crystal; space group; case; functional; result; expt.
BiRuLa2O6; R3; -; r2SCAN; theoretical band gap Eg 0.0 eV; -
alpha-hafnium; -; external pressure of 3 GPa; PBEsol; V/N 21 Å3/atom; Hf (P63/mmc) at ambient pressure: volume = 22.38 Å³/atom (diffraction)
ScInAlN3; C2/m; -; PBE+D2; theoretical band gap Eg 1.9 eV; -
Ba3Cd2As4; C2/m; -1.2% [010] uniaxial strain; PBE+D3; theoretical band gap Eg 0.0 eV; -